Formula	Symmetry	Case	Theory	Remark	Result	lab value
TiSnS4	-	sheet	HSEsol	-	EA 6.27 eV	-
MoN	No. 194	+1.6% uniaxial strain along [0001], other dimensions held	MACE-MPA-0 (machine-learned potential)	-	E$_{strained}$ − E$_{unstrained}$ 6.638 meV atom⁻¹; uniaxial tensile stress (negative in compression) 13.11 GPa	-
1T-NiTe$_{2}$	-	-	LDA+SOC	-	computed band gap E$_{g}$ 0.00 eV	band gap = 0 eV (a metal, no gap)
TiC	No. 225	on the lattice of HfC	PET-OMat-S (machine-learned potential)	without LO-TO splitting	ω$_{max}$(Γ) 279 cm-1	-
CoNi$_{3}$Si$_{8}$	No. 221	+0.75% biaxial strain in the (001) plane	PBEsol	-	computed band gap E$_{g}$ 0.00 eV	-
SnSi$_{2}$CGe$_{2}$	No. 156	-	r2SCAN	-	cell volume per atom 19.5 Å³ per atom	-
Ho$_{3}$ScN$_{4}$	No. 221	-	PBEsol	not the ground state	enthalpy of formation -1.77 eV atom⁻¹	-
MgScS$_{2}$I	No. 119	-1.5% biaxial strain in the (001) plane	PBE0	-	computed E$_{g}$^dir 3.994 eV	-
K$_{2}$CoSe$_{2}$O$_{6}$	No. 12	-	r2SCAN	-	largest atomic spin magnetic moment 2.700 μB	-
ordered WS$_{0.75}$Se$_{1.25}$	No. 8	-	HSE06@PBE	-	computed band gap E$_{g}$ 1.24 eV	-
TiVHg	I4mm	-	PBEsol	-	enthalpy of formation 0.08 eV atom⁻¹	-
face-centered cubic Sc	-	-	r2SCAN	-	K$_{0}$ 51 GPa	Sc (P63/mmc): bulk modulus = 56.7 GPa (298 K)
ZrTa	No. 164	-	PBE	-	electronic density of states near the Fermi level (within about 0.2 eV) 1.461 states/eV per atom; Fermi velocity averaged over the Fermi surface 3.006 10⁵ m/s	-
CrMoN$_{2}$	No. 25	+1% biaxial strain in the (001) plane	PET-OMat-S (machine-learned potential)	-	E$_{strained}$ − E$_{unstrained}$ 3.901 meV atom⁻¹; average in-plane normal stress (+ tensile, − compressive) 6.765 GPa	-
Cd$_{2}$Zn$_{3}$S$_{3}$Se$_{2}$	No. 160	-	PBE	-	cell volume per atom 23.9 Å³ per atom	-
Na$_{3}$N	No. 194	-	PET-OMAD-S (machine-learned potential)	doubtful: the cell is unstable against strain in DFT	K$_{0}$ 31 GPa	-
Li$_{2}$TaNbO$_{6}$	No. 83	at 10 GPa	MS2	-	m$_{e}$* 0.47 m0	-
Li2InCl5	I4/m	-	PBE	-	softest optical mode frequency at q = 0 (negative if unstable) -113.7 cm-1	-
NbTi$_{3}$Si$_{3}$Ge	No. 6	-	PET-OMAD-S (machine-learned potential)	-	enthalpy of formation -0.54 eV atom⁻¹	-
GaAlO$_{3}$	No. 8	+1.5% biaxial strain in the (001) plane	HSE06@PBE	-	computed band gap E$_{g}$ 4.89 eV	GaAlO3 (alloy, R-3c): band gap = 6.45 eV (film, XPS energy-loss onset)
ScGaO3	P63/mmc	-2% uniaxial strain along [0001]	PBEsol	-	E$_{strained}$ − E$_{unstrained}$ 2.668 meV atom⁻¹; uniaxial tensile stress (negative in compression) -3.713 GPa	-
HfZrCN	P-6m2	-3% biaxial strain in the (0001) plane, other dimensions held	PBEsol	-	computed band gap E$_{g}$ 0.00 eV	-
Ga$_{3}$TeS$_{2}$	-	two-dimensional crystal, +1.5% uniaxial strain in its plane, at right angles to a shortest lattice vector	HSE06@PBE	-	EA 3.78 eV	-
In$_{6}$AsSb$_{5}$	No. 156	+2% biaxial strain in the (0001) plane	PBEsol+D3(BJ)	-	cell volume per atom 33.8 Å³ per atom	-
AlSb	No. 216	-3.6% biaxial strain in the (001) plane	r2SCAN	without LO-TO splitting	ω$_{max}$(Γ) 334 cm-1	unstrained AlSb (F-43m): highest zone-centre phonon = 319 cm⁻¹ (infrared reststrahlen reflectivity)
trigonal WMo₂ReS₈	P3m1, No. 156	-	PBE+D3(BJ)	-	magnetic moment per atom 0.02 Bohr magnetons per atom	-
ordered CdSe$_{0.5}$Te$_{0.5}$	No. 8	+2% biaxial strain in the (001) plane	r2SCAN	-	computed E$_{g}$^dir 0.845 eV	-
Ge2SSe	-	sheet	SevenNet-0 (machine-learned potential)	doubtful: it relaxed to a cell whose proportions differ from the given one's by over 8%	average in-plane Young's modulus Y$_{2D}$ 8.94 N/m	-
Ta$_{3}$W$_{2}$Ru$_{5}$	No. 10	at 8 GPa	PET-OMat-S (machine-learned potential)	-	cell volume per atom 15.2 Å³ per atom	-
MgCo$_{6}$Ge$_{6}$	No. 191	-3% biaxial strain in the (0001) plane	PBEsol	-	lattice parameter a 4.843 Å; unit-cell parameter c 7.744 Å; density ρ 8.588 g/cm3; avg. NN distance r$_{NN}$ 2.423 Å; shortest Ge–neighbor distance in the first coordination shell 2.385 Å; first-shell Ge bond distance (max.) 2.612 Å	unstrained MgCo6Ge6 (P6/mmm): a = 5.071, c = 7.745 Å (diffraction)
CdHgZn2S4	P3m1	-	PBE	-	hole effective mass m$_{h}$* harmonically averaged over directions 0.322 m0; G$_{Hill}$ 22.23 GPa; Hill-averaged Young's modulus 59.15 GPa; stiffness matrix element C11 84.88 GPa; stiffness matrix element C12 43.71 GPa	-
InAlO$_{3}$	No. 194	at 3 GPa	PBE	-	lattice parameter a 3.269 Å; unit-cell parameter c 11.97 Å; density ρ 5.692 g/cm3; avg. NN distance r$_{NN}$ 1.948 Å; shortest In–neighbor distance in the first coordination shell 2.186 Å; first-shell In bond distance (max.) 2.186 Å	-